Q: What does HSE give for cubic AlAu₂Mg [Fm3̄m]?
A: The average DOS within approximately ±0.2 eV of the Fermi level is 0.211 states/eV per atom.

Q: What does PET-MAD-S 1.6 (machine-learned potential) give for ilmenite CdSnO3 [R-3] (+2.4% uniaxial strain along [1-100], other dimensions held)?
A: The E(ε) − E(0) is 6.262 meV per atom and the uniaxial stress (tension positive) is 6.279 GPa.

Q: What does r²SCAN give for monoclinic O₄Sc₆Te [C2/m]?
A: The mean distance d_avg of the 6 nearest atoms from the O site is 2.327 Å.

Q: What does rev-vdW-DF2 give for orthorhombic ordered W₀.₅Mo₀.₅Se₂ [Cmm2]?
A: The calculated Eg (direct) is 1.295 eV.
Experimentally, W0.5Mo0.5Se2 (alloy, P63/mmc) has a smallest direct gap of 1.6 eV (80 K, reflectance).

Task: estimate the GGA-PBEsol result for hexagonal Hg₃Ta [P6̄m2].
Answer: lowest zone-center optical phonon frequency (negative if imaginary) 22.67 cm-1

Task: estimate the rev-vdW-DF2 result for trigonal BrSbSe [P3m1] (P3m1 configuration, 38% heteroatomic pairs).
Answer: E − E(P63mc ordering) 3.926 meV per atom

Q: What does LDA give for monoclinic CdCu₂SeSnTe₃ [Cm] (-3% [100] uniaxial strain)?
A: The average DOS within approximately ±0.2 eV of the Fermi level is 0.068 states/eV per atom.

Q: What does PBEsol+DMFT give for orthorhombic Al₂Co₃Cu₂Pt [Pmmm] (lattice fixed to that of Ir₂Co₃PtAl₂)?
A: The highest long-lived on-site d-electron moment in the paramagnetic (PM) phase is 1.375 Bohr magnetons, the maximum short-time (τ = 0) d-shell moment is 1.752 Bohr magnetons and the QP mass enhancement is 3.503.